Computed values

formula & symmetry & system & expt. & theory & remark & result \\
\hline
YRuBi & F-43m & neutral Bi vacancy, 24 atoms per supercell & - & GGA-PBE & - & DOS near EF (about ±0.4 eV) 1.001 states/eV per atom \\
TiV3Al2C2 & P3m1 & Ga substituting for Al (next to 6 Al and 6 V), 1 in 8 & - & AM05 & - & DOS near EF (about ±0.4 eV) 0.510 states/eV per atom \\
Ta2Nb3TiC6 & Pm & Cl substituting for C (next to 1 Nb, 4 Ta and 1 Ti), 8.33% Cl & - & r2SCAN+rVV10 & - & DOS near EF (about ±0.4 eV) 0.303 states/eV per atom \\
NbCrN & P4/nmm & - & - & GGA-PBEsol & - & DOS near EF (about ±0.4 eV) 0.410 states/eV per atom \\
L10 NiFe & - & neutral Fe vacancy, 32 atoms per supercell & - & r²SCAN & - & DOS near EF (about ±0.4 eV) 0.648 states/eV per atom; degree of spin polarisation around EF -59.93 %; net spin magnetic moment per cell 54.63 μ_B; largest atomic spin magnetic moment 3.099 μ_B \\
Sn3Si3C2Ge4 & Pmm2 & As substitutional on Ge (site 4 of 4), 25% As doping & - & GGA-PBE & - & DOS near EF (about ±0.4 eV) 0.296 states/eV per atom \\
Ru2Al3 & I4/mmm & Zn substituting for Al (next to 6 Al and 8 Ru), 1 in 15 & - & SCAN & - & DOS near EF (about ±0.4 eV) 0.295 states/eV per atom \\
CdAl4 & R-3m & - & - & GGA-PBEsol & doubtful & DOS near EF (about ±0.4 eV) 0.373 states/eV per atom \\
WMoC & P21212 & - & - & GGA-PBE & - & DOS near EF (about ±0.4 eV) 0.534 states/eV per atom \\
Cu2MnSnS4 & Fmm2 & - & Cu2MnSnS4 (I-42m): ordered moment 4.28 μB (single crystal, for Mn, 2 K, single-crystal neutron diffraction) & RPBE & - & DOS near EF (about ±0.4 eV) 0.156 states/eV per atom; degree of spin polarisation around EF 13.30 %; largest atomic spin magnetic moment 4.041 μ_B \\
spinel LiTi2O4 & - & - & - & r²SCAN & - & DOS near EF (about ±0.4 eV) 0.345 states/eV per atom \\
Ir3Co7 & P3m1 & - & - & GGA-PBEsol & - & DOS near EF (about ±0.4 eV) 1.137 states/eV per atom; degree of spin polarisation around EF -21.80 %; largest atomic spin magnetic moment 1.640 μ_B \\
SbVSe4 & P-6m2 & - & - & LDA & - & DOS near EF (about ±0.4 eV) 0.569 states/eV per atom; degree of spin polarisation around EF -12.55 %; largest atomic spin magnetic moment 0.783 μ_B \\
PdNi5 & C2/m & - & - & GGA-PBEsol & - & DOS near EF (about ±0.4 eV) 1.486 states/eV per atom; degree of spin polarisation around EF -65.91 %; largest atomic spin magnetic moment 0.739 μ_B \\
CsCl-type ruthenium monosilicide & Pm-3m & neutral Si vacancy, 32 atoms per supercell & - & WC & - & DOS near EF (about ±0.4 eV) 0.278 states/eV per atom \\
ordered Si0.5Ge2.5C & P-42m & - & - & r²SCAN & doubtful & DOS near EF (about ±0.4 eV) 0.079 states/eV per atom \\